Computed values

Within the study of a defect (r2SCAN, against HSE06's band edges), I_i in Bi6Ca4O13 [Amm2, #38] is found to have a defect formation energy (DFE) with EF at the center of the band gap, under defect-favoring growth conditions of 4.41 eV and an energy to form the interstitial from its elemental reservoir at a mid-gap Fermi level of 3.35 eV. TlAc2Ge2 [P4/mbm, #127] was studied in DFT (r2SCAN), where its E_form equals -0.75 eV atom⁻¹. The (112) surface of WCr2 [I4/mmm] (no spin) was studied in DFT (r2SCAN), where its surface energy σ equals 3.70 J/m². Within DFT (r2SCAN), TmMnGe [P-62m] (remark: 4f moments left out) is found to have a maximum local moment m_max of 3.75 Bohr magnetons, a saturation magnetic polarisation Js of 0.00 T, an absolute value of the spin polarization at EF of 0.00 % and an E(lowest non-FM order) − E(FM) of -17 meV per magnetic atom. Experiment gives PtNbSi (Pnma) a volume of 15.00 Å³/atom (diffraction). Within DFT (r2SCAN), PtNbSi [Pnma, #62] is found to have an average volume per atom of 15.2 Å3/atom. Within BEEF-vdW, on RPBE's structures, the (130) face of ZnCoZr [Cmcm, #63] is found to have a BEEF-vdW hydrogen adsorption energy E_ads of -0.69 eV. HfBa2O4 [I4/mmm, #139] was studied in r2SCAN+rVV10, where its average volume per atom equals 16.5 Å3/atom. Within DFT (r2SCAN), B_i in Nb6Sr7O21 [R-3, #148] is found to have a binding energy of a single interstitial B atom of -1.19 eV, a volume change on inserting one B atom of 5.6 Å³ and a change in total cell magnetisation on addition of one boron atom of 0.00 Bohr magnetons.